Simulation summary

Within HSE06, TlAgF₄ (I4̄m2, No. 119) is found to have a theoretical E_gap of 1.63 eV.
Within HSE06, Cu₅Fe₂Cr₃O₁₀ (C2/m, No. 12) is found to have a theoretical E_gap of 2.01 eV.
Within r2SCAN+U, CrTiO₃ (C2, No. 5) is found to have a theoretical E_gap of 1.10 eV.
Within DD-RSH-CAM with spin-orbit coupling, cesium calcium chloride (CsCaCl₃) (P6₃/mmc, No. 194) is found to have a theoretical E_gap of 8.92 eV.
Within r2SCAN, Eu₂O₂Br (P3̄m1, No. 164) is found to have a theoretical E_gap of 0.00 eV.
AgAl₃S₅ (P1, No. 1) was studied in HSE06, where its theoretical E_gap equals 3.76 eV.
RuPd2 (P4/nmm) was studied in PBE, where its theoretical E_gap equals 0.00 eV.
Within PBEsol, UNi₂Ge₂ (I4/mmm, No. 139) is found to have a theoretical E_gap of 0.00 eV. Experiment gives it a band gap of 0 eV (ThCr2Si2 type, a metal, no gap).
Within HSE06, orthorhombic Bi2Se3 (Pnma) is found to have a theoretical E_gap of 1.54 eV. In the lab, Bi2Se3 (phase not stated) shows a band gap of 0.3 eV (direct).
LuZnGaO₄ (R3m, No. 160) was studied in HSE06, where its theoretical E_gap equals 4.04 eV.
Be(BF₄)F (Pnma, No. 62) was studied in DD-r2SCANH, where its theoretical E_gap equals 15.88 eV.
Rb2TeS2 (Pmmn) was studied in HSE06, where its theoretical E_gap equals 1.91 eV.
Cs₂NaCmCl₆ (Fm3̄m, No. 225) was studied in r2SCAN+rVV10, where its theoretical E_gap equals 4.11 eV.
Within optB86b-vdW, K₂Au₂P₂Se₆ (C2/m, No. 12) is found to have a theoretical E_gap of 0.86 eV. Measurements on K2Au2P2Se6 (C2/m) find a band gap of 1.93 eV (powder, 295 K, diffuse reflectance absorption edge).
FeTiS₂ (P2₁/m, No. 11) was studied in PBE, where its theoretical E_gap equals 0.00 eV.
Mg₂SnP₂Te (I4̄m2, No. 119) was studied in r2SCANh, where its theoretical E_gap equals 1.60 eV.
NaPF6 (P312) was studied in HSE06, where its theoretical E_gap equals 10.05 eV.
Within HSE06, LaScO3 (R3c) is found to have a theoretical E_gap of 5.87 eV. Experimentally, LaScO3 (Pnma) has a band gap of 6.0 eV (onset of optical conductivity).
Within r2SCAN, Al2GeO5 (C2/c) is found to have a theoretical E_gap of 5.04 eV.
Within HSE06, barium hexafluorohafnate (BaHfF₆) (P3̄1c, No. 163) is found to have a theoretical E_gap of 8.94 eV.
Within HSE06, TlCu₂InSe₄ (I4̄, No. 82) is found to have a theoretical E_gap of 0.18 eV.
Within HSE06, CsCuO (Cmcm) is found to have a theoretical E_gap of 2.24 eV.
Rb2PdTeO5 (Imma) was studied in r2SCAN, where its theoretical E_gap equals 0.60 eV.
K35F37 (P-1) was studied in HSE06, where its theoretical E_gap equals 2.80 eV.